Calculated properties

monoclinic Cd2 Hg3 S1 Te4 (Cm), -2.4% uniaxial deformation along [010], cell otherwise fixed by HSE06 → theoretical direct band gap 0.349 eV
hexagonal Cd1 I2 Mg1 (P6₃/mmc) by PBEsol (remark: without LO-TO splitting) → highest phonon wavenumber at q = 0 (without LO–TO splitting) 298 cm^-1
monoclinic Au1 Ta1 (P2₁/m), in the unit cell of VAu by PET-OMAD-S (machine-learned potential) → wavenumber of the lowest-lying optical phonon at the Brillouin zone centre (negative if imaginary) 80.19 cm^-1
trigonal N3 Ru1 Zr2 (P-3m1) by r2SCAN → E_f -1.21 eV per atom
triclinic Bi1 F12 Mg1 Sb1 (P1) by HSE06+D3(BJ) → polycrystalline shear modulus in the Voigt-Reuss-Hill approximation 15.58 GPa, polycrystalline Young's modulus (Hill) 36.80 GPa, frequency of the highest optical mode at Γ in the computed cell 709.4 cm^-1, mixing energy relative to MgBi₂F₁₂ and MgSb₂F₁₂ in the P-1 structure 0.285 meV/atom, Poisson's ratio (Voigt–Reuss–Hill average) 0.181
cubic Pt (Im-3m) by GW (G0W0@PBEsol) → theoretical Eg 0.00 eV; vs experimental value: Pt (Fm-3m): band gap 0 eV (a metal, no gap)
orthorhombic Cu3 Rh6 Si2 Sn1 (Immm) by r2SCAN+SOC (remark: doubtful: it includes the strain energy of another functional's geometry) → E_f -0.49 eV per atom
trigonal Cl2 Mg2 S1 (P-3m1) by r2SCAN+D3(BJ) (remark: without LO-TO splitting) → highest phonon wavenumber at q = 0 (without LO–TO splitting) 393 cm^-1
trigonal Mg1 O3 Zn2 (P3m1), under biaxial strain of +3% in the (0001) plane, other dimensions fixed by PBEsol → theoretical direct band gap 1.085 eV; vs experimental value: Mg1 O3 Zn2 (alloy, P63mc): band gap 3.99 eV (film, optical transmission)
monoclinic Al4 As3 Ga2 N3 (Cm), +1.6% [100] uniaxial strain by PET-MAD-S 1.6 (machine-learned potential) (remark: doubtful: this method may have relaxed the cell to another structure than the given one; without LO-TO splitting) → highest phonon wavenumber at q = 0 (without LO–TO splitting) 724 cm^-1
tetragonal Cl4 Cs2 F2 Se1 (I4/mmm) by r2SCAN+SOC → E_f -1.69 eV per atom
tetragonal As1 Li1 Sr1 (P4/nmm), in the unit cell of LiSrP by LDA → wavenumber of the lowest-lying optical phonon at the Brillouin zone centre (negative if imaginary) 99.34 cm^-1
monoclinic Ba3 Pb2 S6 Sn1 (C2) by SCAN (remark: doubtful: it includes the strain energy of another functional's geometry) → E_f -1.48 eV per atom
cubic Cs1 P2 V1 (Fd-3m) by PBEsol → volume per atom 31.9 Å³/atom
Sc2NiSb (Amm2) by LDA → volume per atom 19.0 Å³/atom
trigonal Cs1 Ge1 Sb1 (P3m1) by BEEF-vdW → B0 22 GPa